{"formula": "LuAgSe₂", "sg": "#19", "xc": "DFT (r2SCAN)", "volume per atom [Å^3/atom]": 24.0}
{"formula": "Al₂Cu", "sg": "#164", "case": "+0.5% uniaxial strain along [1-100]", "xc": "EAM (force field)", "remark": "doubtful: it relaxed to a cell whose proportions differ from the given one's by over 8%", "volume per atom [Å^3/atom]": 13.8, "experiment": "unstrained Al2Cu (I4/mcm): volume = 14.96 Å³/atom (diffraction)"}
{"formula": "Bi2As2Se3TeS2", "case": "sheet", "xc": "GLLB-SC", "calculated bandgap [eV]": 0.76}
{"formula": "Sc₂H₃P₃O₉", "sg": "#176", "case": "+0.75% biaxial strain in the (0001) plane", "xc": "hybrid DFT (HSE06)", "calculated minimum direct band gap [eV]": 6.682}
{"formula": "LuLaRu6Si4", "sg": "P6/mmm", "xc": "DFT (r2SCAN)", "volume per atom [Å^3/atom]": 16.2}
{"formula": "titanium dioxide (TiO₂)", "sg": "#225", "case": "on the lattice of ZrO2", "xc": "revPBE", "electron effective mass [m0]": 0.97, "experiment": "unstrained TiO2 (anatase, I41/amd): electron mass = 1 m_e (single crystal)"}
{"formula": "MoW₄Ge₃Si₇", "sg": "#8", "xc": "DFT-PBEsol", "D_calc [g/cc]": 9.992, "mean nearest-neighbour (NN) spacing [Å]": 2.599, "a [Å]": 19.93, "lattice parameter b [Å]": 4.573, "lattice constant c [Å]": 4.572, "conventional-cell β [deg]": 96.58}
{"formula": "Sr₂ZrVS₆", "sg": "#164", "xc": "optB86b-vdW", "near-Fermi-level density of states (DOS, window half-width ≈ 0.2 eV) [states/eV per atom]": 0.371, "spin polarization around the Fermi energy [%]": 51.18, "maximum atom-resolved spin moment [μB]": 0.489}